First-principles data

SrLi2Na2P2 in R-3m
functional: r2SCAN+D3(BJ)-ATM
remark: without LO-TO splitting
maximum zone-center phonon frequency (no LO-TO splitting): 392 cm⁻¹

Ti2ZrSe6 in P-3m1, -2.4% uniaxial strain parallel to [1-100]
functional: rVV10
remark: without LO-TO splitting
maximum zone-center phonon frequency (no LO-TO splitting): 281 cm⁻¹

Ag4Au4Ge in I4/mmm
functional: optB88-vdW
remark: doubtful
DOS within ~0.2 eV of EF: 0.264 states/eV per atom

In6Sb3Te2Se in C2/m
functional: HSE06
atomic volume: 28.0 Å³/atom

alpha-tungsten hexachloride, P = 2 GPa
functional: HSE06+D3
calculated band gap Eg: 2.56 eV

Al2NP in Pmn21, (001) plane strained biaxially by +3%
functional: r2SCAN0
calculated band gap Eg: 1.92 eV

W2TiTa in Imm2
functional: r2SCAN
DOS within ~0.2 eV of EF: 0.865 states/eV per atom
⟨vF⟩: 4.308 10⁵ m/s
Drude plasma energy ħω_p averaged over directions: 5.683 eV
direction-averaged resistivity scaling figure of merit (ρ0λ): 7.978 10⁻¹⁶ Ω m²

NbTiSi2 in Pmn21
functional: r2SCAN
DOS within ~0.2 eV of EF: 0.491 states/eV per atom

InAuBa in P-6m2, lattice fixed to that of BaPdIn
functional: PET-MAD-S 1.6 (machine-learned potential)
lowest Γ-point phonon frequency excluding acoustic modes (imaginary reported as negative): 56.46 cm⁻¹

AlCr in Pm-3m
functional: rSCAN
remark: not the ground state
atomic volume: 13.9 Å³/atom

Sc4PdHg in P4/mmm
functional: TM
calculated band gap Eg: 0.00 eV

Lu2C3N6 in R-3c, +0.8% uniaxial strain along [1-100]
functional: r2SCAN
c-axis lattice parameter: 29.43 Å
volumetric mass density: 4.658 g/cc
mean nearest-neighbour distance: 1.413 Å
shortest N nearest-neighbour distance: 1.221 Å
longest center-to-vertex distance in the N coordination polyhedron: 1.222 Å
mean lateral strain ε_lat: -0.260 %
expt.: unstrained Lu2C3N6 (R-3c): a = 6.267, c = 29.367 Å (293 K, diffraction)

Ga2CuAsSeS in C2221
functional: LDA+U
atomic volume: 20.2 Å³/atom

Nb4Ta2AsP5 in Cm
functional: PBEsol+DMFT
largest persistent d-electron local moment in the paramagnet: 0.069 Bohr magnetons
highest instantaneous on-site magnetic moment of the d electrons: 1.720 Bohr magnetons
QP mass enhancement: 1.053

Ca2BaS3 in P-3m1
functional: PET-OMat-S (machine-learned potential)
VRH shear modulus G: 31.78 GPa
VRH-averaged elastic modulus E: 78.80 GPa
elastic stiffness c11: 87.78 GPa
elastic stiffness c12: 28.68 GPa
elastic stiffness c13: 32.97 GPa
elastic stiffness c33: 89.65 GPa

Tl2MgSeSTe2 in P1
functional: MACE-MPA-0 (machine-learned potential)
ΔHf: -0.38 eV/atom

Ag2Mn in P4/nmm
functional: SevenNet-l3i5 (machine-learned potential)
remark: not the ground state
VRH shear modulus G: 29.62 GPa
VRH-averaged elastic modulus E: 78.77 GPa
elastic stiffness c11: 144.2 GPa
elastic stiffness c12: 43.74 GPa
elastic stiffness c13: 62.32 GPa
elastic stiffness c33: 84.83 GPa

SrLiSi in P63/mmc
functional: r2SCAN-L
calculated band gap Eg: 0.00 eV

CdHf in P4/nmm
functional: r2SCAN+SOC
DOS within ~0.2 eV of EF: 0.493 states/eV per atom

hafnium germanate in I41/a
functional: HSE06
calculated band gap Eg: 6.18 eV

AlCoIrTa in R3m, (110) plane strained biaxially by -3%
functional: r2SCAN
lattice parameter along the a axis: 4.258 Å
c-axis lattice parameter: 10.66 Å
volumetric mass density: 13.82 g/cc
mean nearest-neighbour distance: 2.562 Å
shortest Ir nearest-neighbour distance: 2.570 Å
longest center-to-vertex distance in the Ir coordination polyhedron: 2.668 Å

NbNiB in P-62m
functional: WC
remark: doubtful: it includes the strain energy of another functional's geometry
ΔHf: -0.56 eV/atom

VTa2 in I4/mmm, lattice fixed to that of Ta2Nb
functional: LDA (VWN)
calculated band gap Eg: 0.00 eV

LiNaRb3I5 in Imm2
functional: HSE06
maximum phonon frequency at Γ (simulation cell): 270.6 cm⁻¹
energy of mixing ΔE_mix (reference states: Rb3Li2I5 and Rb3Na2I5, both in space group Immm): 5.978 meV atom⁻¹